Computed values

Crystal, Symmetry, System, measured, Functional, Average volume per atom [A^3/atom]
Ca2LaNaSe4, Cmmm, -, -, DFT-HSE06, 27
SrMnSn, P4/nmm, at 0.5 GPa, SrMnSn (P4/nmm) at ambient pressure: volume 28.01 Å³/atom (diffraction), GAM, 29
CoAu5, P4/mmm, +1.5% biaxial strain in the (001) plane, -, EAM (force field), 16
Sc3SiS2, Immm, -, -, r2SCAN+D3(BJ), 18
Pd5Cu, Cmmm, -, -, DFT-PBEsol, 14
Os4Al, I4/m, -, -, PET-OMat-S (machine-learned potential), 14
CuAgBiO3, Pc, -, -, DFT-PBEsol, 14
ordered Ti0.5Zr0.5WC2, P2/m, -, -, DFT-HSE06, 11
Ca5Au4Mg, P4/mmm, [001] axis strained uniaxially by -1.2%, -, SevenNet-0 (machine-learned potential), 26
Cr3B4, Immm, -, volume 8.20 Å³/atom (diffraction), r2SCAN+rVV10, 8
Sr6In2O, Fm-3m, [111] axis strained uniaxially by -1%, -, DFT-PBEsol, 32
delta-K3AlF6, -, "biaxial ε_∥ = -1%, (001) plane", -, DFT-PBEsol, 15